DFT results

Task: estimate the r2SCAN result for Ca₂Ag₄Zn₃Ga [P4̄m2, No. 115].
Answer: mass density 6.384 g/cm^3, ⟨d_NN⟩ 2.717 Å, a 4.174 Å, cell length c 11.61 Å and mean radius of the first coordination shell around the silver site 2.635 Å

Task: estimate the r2SCAN+rVV10+SOC result for C₂₂H₁₂S₄ [P1̄, No. 2] (remark: doubtful: the cell isn't fully relaxed).
Answer: theoretical energy band gap 1.64 eV

Q: What does PET-OMat-S (machine-learned potential) give for MnCu₅As [P4/mmm, No. 123] (at 5 GPa)?
A: The volume is 13.3 Å³ per atom.

Task: estimate the SG4 result for In₂Ga₅P₅Sb₂ [R3m, No. 160] (at 1 GPa).
Answer: volume 23.4 Å³ per atom

Q: What does PBEsol give for In₅N₄P [R3m, No. 160]?
A: The theoretical energy band gap is 0.00 eV.

Q: What does SG4 give for UWN₄ [P4/mmm, No. 123] (+1% biaxial strain in the (001) plane)?
A: The volume is 10.8 Å³ per atom.

Q: What does LDA give for Al₄GaNP₄ [Imm2, No. 44] (-1% uniaxial strain along [001])?
A: The hole effective mass (harmonic mean over directions) is 0.438 m0.

Q: What does PET-MAD-S 1.6 (machine-learned potential) give for ordered Mg₀.₆Hg₀.₂Zn₀.₂Te [R3m, No. 160]?
A: The lowest q = 0 optical phonon frequency ν_opt (minus sign if imaginary) is 19.42 1/cm.

Task: estimate the PET-OMat-S (machine-learned potential) result for NiWO₄ [P2/c, No. 13].
Answer: volume 11.2 Å³ per atom
In experiments on it, the volume is 10.65 Å³/atom (diffraction).

Q: What does PBEsol give for CuCoCl₃Br [P1, No. 1]?
A: The net magnetization is 0.00 Bohr magnetons per atom.

Q: What does SOGGA give for NbPt₃ [I4/mmm, No. 139]?
A: The E_f is -0.68 eV per atom.

Task: estimate the rev-vdW-DF2 result for ZrTi₂SnTe₈ [P2, No. 3].
Answer: density of electronic states g(E) within roughly 0.4 eV on either side of the Fermi level 0.492 states/eV per atom

Q: What does PBEsol give for Ca₂GdIn₉ [I4/mmm, No. 139]?
A: The theoretical energy band gap is 0.00 eV.

Q: What does r2SCAN give for AuHgGa2 [Cmcm]?
A: The theoretical energy band gap is 0.00 eV.

Q: What does r2SCAN give for ordered Mg₀.₄Zn₀.₆Se₀.₈Te₀.₂ [Imm2, No. 44] (remark: doubtful)?
A: The hole effective mass (harmonic mean over directions) is 0.667 m0.

Task: estimate the HSE06 result for TaSn₂PtTe₈ [P3m1, No. 156] (remark: doubtful: it includes the strain energy of another functional's geometry).
Answer: E_f -0.23 eV per atom

Task: estimate the vdW-DF2 result for Ba₂AlNbO₆ [Fm3̄m, No. 225] (remark: doubtful).
Answer: hole effective mass (harmonic mean over directions) 1.318 m0

Q: What does LAK give for Ba₂Sr₄TiO₈ [I4/mmm, No. 139]?
A: The theoretical direct gap E_g,dir is 2.760 eV.

Task: estimate the LDA result for NbWSe5 [P21/m] (+2.4% biaxial strain in the (100) plane, other dimensions held).
Answer: density of electronic states g(E) within roughly 0.4 eV on either side of the Fermi level 0.220 states/eV per atom

Task: estimate the rVV10 result for NbWMoSe6 [P3m1].
Answer: bulk elastic modulus 50 GPa

Q: What does optB88-vdW give for ScWF₆ [Fm3̄m, No. 225]?
A: The density of electronic states g(E) within roughly 0.2 eV on either side of the Fermi level is 1.414 states/eV per atom, the Voigt–Reuss–Hill shear modulus is 28.13 GPa, the VRH Young's modulus is 77.31 GPa, the stiffness matrix element C11 is 266.8 GPa, the stiffness matrix element C12 is 20.33 GPa and the stiffness matrix element C44 is 3.11 GPa.

Q: What does PBEsol give for Cu₂NiAl₃ [P4/mmm, No. 123]?
A: The density of electronic states g(E) within roughly 0.2 eV on either side of the Fermi level is 0.211 states/eV per atom.

Task: estimate the PBEsol result for ScAl2Ga2N5 [I-4m2] (+1% biaxial strain in the (001) plane).
Answer: volume 11.6 Å³ per atom

Task: estimate the r2SCAN+rVV10 result for LiScRhSb [F4̄3m, No. 216].
Answer: E_f -0.94 eV per atom